First-principles data

* NbS2 [Cm]: PBE+D3(BJ) volume per atom 18.5 Å^3/atom
* monoclinic ordered Hf0.75Zr0.25Te0.25SSe0.75 [Cm]: PBE+D3(BJ) volume per atom 23.8 Å^3/atom
* orthorhombic Co3 Fe2 Ni3 [Pmmm]: MEAM (force field) volume per atom 11.3 Å^3/atom
* tetragonal ordered ZnSe0.5S0.5 [P-4m2]: DFT-PBE volume per atom 21.8 Å^3/atom
* CaMgGe [F-43m]: DFT-PBE volume per atom 26.1 Å^3/atom
* CsYCdN2 [P222]: DFT-PBEsol volume per atom 25.1 Å^3/atom
* bcc strontium: DFT (LDA) volume per atom 47.8 Å^3/atom [measured: Sr (Fm-3m): volume = 56.32 Å³/atom (diffraction)]
* cubic Co1 Cu3 [Pm-3m]: EAM (force field) volume per atom 11.6 Å^3/atom
* orthorhombic Ge1 Si1 Ta1 [Fdd2]: DFT (LDA) volume per atom 14.8 Å^3/atom
* tetragonal Hf1 S1 Si1 [P4/nmm]: RPBE volume per atom 17.1 Å^3/atom [measured: volume = 16.52 Å³/atom (diffraction)]
* tetragonal Ba1 O6 Pb1 Zr2 [P4/mmm]: SevenNet-l3i5 (machine-learned potential) volume per atom 15.2 Å^3/atom
* orthorhombic Li4GeO4 (lithium orthogermanate) [Cmcm]: LAK volume per atom 9.7 Å^3/atom [measured: volume = 9.60 Å³/atom (diffraction)]
* cubic CuSe (copper(II) selenide) [F-43m]: DFT-r2SCAN volume per atom 20.1 Å^3/atom [measured: CuSe (P63/mmc): volume = 19.31 Å³/atom (diffraction)]
* zinc-blende cadmium selenide [F-43m]: SevenNet-l3i5 (machine-learned potential) volume per atom 29.9 Å^3/atom [measured: CdSe (P63mc): volume = 28.05 Å³/atom (diffraction)]
* TaMoSe4 [C2/m]: PBE+D3(BJ) volume per atom 20.4 Å^3/atom
* monoclinic ordered W0.5Mo0.5SSe [Cm]: r2SCAN+rVV10 volume per atom 19.5 Å^3/atom
* monoclinic SiC (silicon carbide) [Cm]: Tersoff (force field) volume per atom 11.1 Å^3/atom [measured: SiC (24-layer polytype, R3m): volume = 10.37 Å³/atom (diffraction)]
* tetragonal ordered Rb0.5K0.5NbO3 [P4/mmm]: DFT-PBEsol volume per atom 12.9 Å^3/atom
* monoclinic ordered Hf0.5Zr0.5O2 [P21/m]: DFT-PBEsol volume per atom 10.9 Å^3/atom
* rhombohedral ordered Mg0.5Zn0.5SiO3 [R3]: rigid-ion Morse (force field) volume per atom 9.2 Å^3/atom
* orthorhombic Ge4 O16 Si2 Sn1 Ti1 [Pmm2]: DFT-r2SCAN volume per atom 9.4 Å^3/atom
* monoclinic Hf2 N8 Pb1 Si3 [C2]: PET-MAD-S 1.6 (machine-learned potential) volume per atom 12.0 Å^3/atom
* rhombohedral ordered NiGe0.25Si0.75 [R3]: DFT-r2SCAN volume per atom 11.5 Å^3/atom
* rhombohedral Au1 Pd1 [R-3m]: EAM (force field) volume per atom 15.8 Å^3/atom